DFT results

Q: What does HSE06+D3 give for a two-dimensional structure of ordered Hf0.75Ti0.25Se2 (space group R-3m, #166) (number of layers: 2)?
A: The computed smallest direct gap is 0.804 eV.

Q: What does HISS give for delafossite ScCuO2(11-20) (space group R-3m, #166) (6.4 Å thick film)?
A: The computed smallest direct gap is 4.225 eV.
Measurements on bulk ScCuO2 (3-layer polytype, R-3m) find an optical gap of 3.88 eV (powder, UV-vis absorption spectra).

Q: What does hybrid DFT (HSE06) give for YScO4(0 1 0) (space group Cm, #8) (5.3 Å thick film)?
A: The computed smallest direct gap is 3.608 eV.

Task: estimate the DFT (PBEsol) result for MgAg2GeSe4(1 0 0) (space group I-4, #82) (8.9 Å thick film).
Answer: computed smallest direct gap 1.221 eV

Q: What does HLE17 give for Hf2TiO6(0 0 1) (space group P42/mnm, #136) (14.0 Å thick film)?
A: The computed smallest direct gap is 2.565 eV.

Q: What does HISS give for a sheet of HPbOI (space group C2/m) (1 layer)?
A: The computed smallest direct gap is 3.883 eV.

Task: estimate the DFT (r2SCAN) result for BaNb2O6(0 1 0) (space group C2/m, #12) (7.8 Å thick film).
Answer: computed smallest direct gap 4.114 eV
As measured, bulk BaNb2O6 (C2221) has a band gap of 3.84 eV (powder, diffuse reflectance).

Q: What does sX-LDA give for ordered Si0.5Ge0.25Sn0.25(1 0 0) (space group Ama2, #40) (6.0 Å layer with hydrogen surface passivation)?
A: The computed smallest direct gap is 1.566 eV.

Task: estimate the hybrid DFT (HSE06) result for RbBr2Cl(0 1 0) (space group Cm, #8) (10.2 Å thick film).
Answer: computed smallest direct gap 3.138 eV

Q: What does r2SCAN+rVV10 give for Zr2Sn2S7Se (space group Pm)?
A: The computed smallest direct gap is 0.347 eV.

Task: estimate the HSE06+D3 result for a two-dimensional structure of In3GaTe2Se2 (space group Pm, #6) (number of layers: 2).
Answer: computed smallest direct gap 1.553 eV

Task: estimate the DFT (PBEsol) result for Cs2MgBr4(1 0 0) (space group I4/mmm, #139) (5.4 Å thick film).
Answer: computed smallest direct gap 4.142 eV